Computed values

## Cr2Pd3Pt3 [#69], spins antiparallel between neighbouring (001) planes
DFT (r2SCAN) results
computed E_gap: 0.00 eV

## InAl3P3Sb [Pmm2], +1% uniaxial strain along [001]
DFT (r2SCAN) results
unit-cell parameter a: 4.051 Å
b: 4.052 Å
cell parameter along the c axis: 11.63 Å
crystal density: 3.571 g/cc
mean nearest-neighbor separation: 2.451 Å
minimum first-shell distance around Al: 2.400 Å

## AgHg2GaTe4 [#121]
DFT (r2SCAN) results
average volume per atom: 33.1 Å³/atom

## Ti4IrCo [#123], under +1.2% shear between [100] and [001]
vdW-DF results
remark: doubtful
magnetic moment: 0.03 μB/atom

## Nb2Au4Cd3 [#164]
DFT (r2SCAN) results
crystal density: 13.07 g/cc
mean nearest-neighbor separation: 2.842 Å
unit-cell parameter a: 4.663 Å
cell parameter along the c axis: 8.842 Å
⟨d⟩ from the Nb site to its 14 NNs: 3.075 Å

## Ba5Cd [#12]
DFT-PBEsol results
remark: without LO-TO splitting
highest phonon wavenumber at q = 0 (without LO–TO splitting): 92 1/cm

## CaCoNiGe2 [I-4m2]
hybrid DFT (HSE06) results
remark: doubtful: it includes the strain energy of another functional's geometry
formation enthalpy: -0.45 eV/atom

## L10 FePt, under +3% shear between [110] and [001]
DFT (LDA) results
magnetic moment: 1.54 μB/atom
observed: unstrained FePt (P4/mmm): net moment 1.7 μB/atom

## Sc4InSeS2 [#10]
vdW-DF2 results
average volume per atom: 21.7 Å³/atom

## fluorite-type PdH2
hybrid DFT (HSE06) results
bulk elastic modulus: 167 GPa

## MnSO4 [#15]
HSE06+BSE results
remark: not the ground state
exciton binding energy (lowest direct state): 1.288 eV
optical reflectivity at a wavelength of 589 nm: 6.120 %
589 nm refractive index: 1.657

## CoMnNi4 [Pm], on the lattice of CoPtNi4
DFT-PBEsol results
DOS within ~0.2 eV of EF: 1.219 states/eV per atom
near-EF spin polarization: -51.64 %
maximum local spin moment: 3.085 Bohr magnetons

## MnFe2CoNi [#42], uniaxial [010] strain of +2%, laterally clamped
hybrid DFT (HSE06) results
computed E_gap: 0.00 eV

## CdGaSbSe [R3m]
RPA@r2SCAN results
formation enthalpy: -0.47 eV/atom

## Zn2CdSe3 [#36]
DFT-PBEsol results
average volume per atom: 24.2 Å³/atom

## h-BN, -1.2% uniaxial strain parallel to [1-100]
DFT (LDA) results
effective mass of electrons: 0.50 m₀

## LuSb2O4Cl [#123]
DFT (r2SCAN) results
θD from the mean sound velocity: 351.1 K

## Mg3LiCu2 [#123], in the unit cell of Mg3LiAg2
r2SCAN+D3(BJ) results
computed E_gap: 0.00 eV

## PdTe [#225], (001) plane strained biaxially by +1%
PET-OMat-S (machine-learned potential) results
average volume per atom: 22.2 Å³/atom
observed: unstrained PdTe (P63/mmc): volume 21.17 Å³/atom (diffraction)

## Pb2MgSi2O7 [#113]
DFT-PBEsol results
elastic stiffness coefficient c13: 50.54 GPa
elastic stiffness coefficient c33: 124.9 GPa
elastic stiffness coefficient c44: 33.82 GPa
Poisson's ratio (Voigt–Reuss–Hill average): 0.305
aggregate compressional wave velocity VP: 4.602 km s⁻¹
shear sound speed (polycrystalline): 2.437 km s⁻¹

## In3GaAs4 [#139], P = 0.5 GPa
DFT-PBEsol results
DOS within ~0.2 eV of EF: 0.539 states/eV per atom

## Mg5Sc3 [#139]
DFT-PBEsol results
DOS within ~0.2 eV of EF: 0.917 states/eV per atom

## ZnGeP2 [#43]
r2SCAN+rVV10 results
photon energy at which the absorption coefficient reaches 10 μm⁻¹: 2.349 eV
optical reflectivity at a wavelength of 589 nm: 36.42 %
589 nm refractive index: 4.041
extinction coefficient k at 589 nm: 0.099
193 nm refractive index: 1.629
extinction coefficient k at 193 nm: 2.713
observed: ZnGeP2 (I-42d): refractive index 3.14 (at 2300 nm)

## Li3NbO4 [#139]
DFT-PBEsol results
formation enthalpy: -2.44 eV/atom

## C7H4Cl2O [#4], P = 2 GPa
HSE06+D3(BJ) results
computed Eg^dir: 3.420 eV

## Ga5Al3Se7S [P3m1], at 2 GPa
rev-vdW-DF2 results
harmonic average of the effective mass of holes over crystal directions: 0.294 m₀

## ScCoC [P42/mmc], spins alternating (100) planes
DFT (LDA) results
remark: doubtful: it includes the strain energy of another functional's geometry
energy relative to the ferromagnetically initialized state: 7.12 meV per Co atom

## Rb2CaMgSb2 [P-4m2], -0.5% uniaxial strain along [001]
DFT-PBEsol results
average volume per atom: 36.2 Å³/atom

## Nb5W4Ta [#123]
N12 results
average volume per atom: 16.8 Å³/atom

## MgHg2ZnTe4 [#115], uniaxial [001] strain of +1%, laterally clamped
r2SCAN+rVV10+SOC results
effective mass of electrons: 0.05 m₀

## AuIn2SnBi [#156]
r2SCAN+rVV10 results
DOS within ~0.2 eV of EF: 0.455 states/eV per atom

## V4Pt [Fmmm], at 12 GPa
HISS results
average volume per atom: 12.8 Å³/atom